Simulation summary

With DFT (PBE), we obtain for a neutral vacant Te site in trigonal NbWS3Te [P3m1] (24-atom supercell, +0.8% in-plane biaxial strain, (0001)-oriented in the ordered crystal's frame) (remark: doubtful) a density of states within about 0.4 eV of the Fermi level of 0.451 states/eV per atom.
With GFN1-xTB (tight binding), we obtain for hexagonal TiMoSe4 [P-6m2] (remark: doubtful: it relaxed to a cell whose proportions differ from the given one's by over 8%) a density of states within about 0.4 eV of the Fermi level of 0.572 states/eV per atom.
Calculations on tetragonal CdZnO2 [P4/mmm] with DFT (PBEsol) (remark: doubtful) yield a density of states within about 0.4 eV of the Fermi level of 0.044 states/eV per atom.
Calculations on orthorhombic Ti2GaAl [Pmmm] (subjected to +1% equibiaxial strain parallel to (001), a {100} plane of the underlying tetragonal lattice) with DFT (PBE) yield a density of states within about 0.4 eV of the Fermi level of 0.832 states/eV per atom.
Calculations on a neutral Sb self-interstitial in monoclinic NiSbSe4 [P2/m] (periodic cell with 24 atoms) with DFT (PBE) yield a density of states within about 0.4 eV of the Fermi level of 0.501 states/eV per atom.
With vdW-DF-C09, we obtain for a Sb-for-Bi substitution in tetragonal Bi2Pd [I4/mmm] (doped at 1 in 18, biaxially strained by -1.2% in the (001) plane) a density of states within about 0.4 eV of the Fermi level of 0.385 states/eV per atom.
Calculations on a neutral vacant Hf site (site 1 of 2) in monoclinic Hf4ZrN5 [C2/m] (periodic cell with 30 atoms) with DFT (r2SCAN) yield a density of states within about 0.4 eV of the Fermi level of 0.220 states/eV per atom.
With rev-vdW-DF2, we obtain for trigonal Sn2GeSe6 [P-3m1] (remark: doubtful: the average over energy may be far from the value at the Fermi level itself, and can even change the other way) a density of states within about 0.4 eV of the Fermi level of 0.322 states/eV per atom.
Calculations on cubic NiCr2O4 with WC yield a density of states within about 0.4 eV of the Fermi level of 0.501 states/eV per atom, a spin polarisation near the Fermi level of 99.55 % and a largest spin moment on one atom of 2.651 μB. Experiment gives NiCr2O4 (Fddd) an ordered moment of 1.83 μB (for Ni, 2 K, neutron powder diffraction).
Calculations on Pd substituting for Ru in CsCl-type RuSi [Pm-3m] (3.12% Pd) with DFT (PBEsol) yield a density of states within about 0.4 eV of the Fermi level of 0.198 states/eV per atom.
Calculations on a Nb-for-Mo substitution (next to 8 Al and 4 Mo) in orthorhombic Mo3Al5 [Pmmm] (with 8.33% niobium) with LDA (VWN) yield a density of states within about 0.4 eV of the Fermi level of 0.632 states/eV per atom.
Calculations on a neutral N self-interstitial in monoclinic HfZr2N3 [P2/m] (periodic cell with 24 atoms) with DFT (PBE) yield a density of states within about 0.4 eV of the Fermi level of 0.268 states/eV per atom.
With DFT (PBEsol), we obtain for a Sb-for-Ir substitution in rutile IrO2 (with 25% antimony) (remark: doubtful: the average over energy may be far from the value at the Fermi level itself, and can even change the other way) a density of states within about 0.4 eV of the Fermi level of 0.383 states/eV per atom.
With DFT (r2SCAN), we obtain for IrCuAl2 [Cmme] a density of states within about 0.4 eV of the Fermi level of 0.072 states/eV per atom.
Calculations on tetragonal MnSn2 [I4/mcm] with DFT (PBE) yield a density of states within about 0.4 eV of the Fermi level of 0.620 states/eV per atom, a spin polarisation near the Fermi level of -25.48 % and a largest spin moment on one atom of 2.349 μB. Experiment gives it an ordered moment of 2.33 μB (for Mn, neutron diffraction).
Calculations on monoclinic HfZrTiN3 [C2] with LAK yield a density of states within about 0.4 eV of the Fermi level of 0.380 states/eV per atom.
With WC, we obtain for a Si-for-N substitution in trigonal InBNSb [P3m1] (doped with 25% silicon, biaxially strained by -1.2% in the ordered crystal's own (0001) plane) a density of states within about 0.4 eV of the Fermi level of 0.177 states/eV per atom.
Calculations on tetragonal In [I4/mmm] with DFT (r2SCAN) yield a density of states within about 0.4 eV of the Fermi level of 0.413 states/eV per atom.
With DFT (PBEsol), we obtain for a neutral vacant Au site in trigonal Au2Ag [P-3m1] (periodic cell with 27 atoms) (remark: doubtful) a density of states within about 0.4 eV of the Fermi level of 0.334 states/eV per atom.
With optB88-vdW, we obtain for orthorhombic Ga3BP3Sb [Pmm2] a density of states within about 0.4 eV of the Fermi level of 0.064 states/eV per atom.
With SCAN, we obtain for hexagonal Ag2O a density of states within about 0.4 eV of the Fermi level of 0.542 states/eV per atom.
Calculations on a Si-for-N substitution (site 1 of 2) in monoclinic Ga5N2P2As [Cm] (site fraction 1/6) with DFT (PBE) yield a density of states within about 0.4 eV of the Fermi level of 0.113 states/eV per atom.
Calculations on rhombohedral Ti2NbTa2C5 [R3m] with revTPSS yield a density of states within about 0.4 eV of the Fermi level of 0.296 states/eV per atom.
With revPBE, we obtain for monoclinic RuIrW2O10 [Cm] a density of states within about 0.4 eV of the Fermi level of 0.233 states/eV per atom.
Calculations on triclinic TiMoWSnS8 [P-1] with DFT (r2SCAN) yield a density of states within about 0.4 eV of the Fermi level of 0.434 states/eV per atom.
With DFT (LDA), we obtain for PtZnSi2 [P-3m1] a density of states within about 0.4 eV of the Fermi level of 0.371 states/eV per atom.
Calculations on a neutral interstitial O atom in tetragonal NaMnP [P4/nmm] (periodic cell with 24 atoms) with DFT (PBEsol) yield a density of states within about 0.4 eV of the Fermi level of 0.581 states/eV per atom, a spin polarisation near the Fermi level of -42.53 %, a net spin moment of the cell of 12.07 μB and a largest spin moment on one atom of 1.820 μB.
With DFT (PBEsol), we obtain for orthorhombic Ta3CN2 [Ama2] a density of states within about 0.4 eV of the Fermi level of 0.223 states/eV per atom.
With DFT (PBEsol), we obtain for trigonal C5Si7 [P3m1] a density of states within about 0.4 eV of the Fermi level of 0.181 states/eV per atom.
With optB88-vdW, we obtain for a neutral Cu-on-Mo antisite defect in tetragonal WMoCuAl5 [P4/mmm] (periodic cell with 32 atoms) a density of states within about 0.4 eV of the Fermi level of 0.270 states/eV per atom.
Calculations on a Cu-for-Ni substitution (site 4 of 4) in tetragonal Co2PtNi9 [P4/mmm] (with 11.1% copper) with DFT (PBEsol) yield a density of states within about 0.4 eV of the Fermi level of 1.420 states/eV per atom, a spin polarisation near the Fermi level of -67.49 %, a net spin moment of the cell of 8.87 μB and a largest spin moment on one atom of 1.875 μB.
Calculations on orthorhombic Ta2W2C3N [Fmm2] with DFT (PBEsol) (remark: doubtful) yield a density of states within about 0.4 eV of the Fermi level of 0.339 states/eV per atom.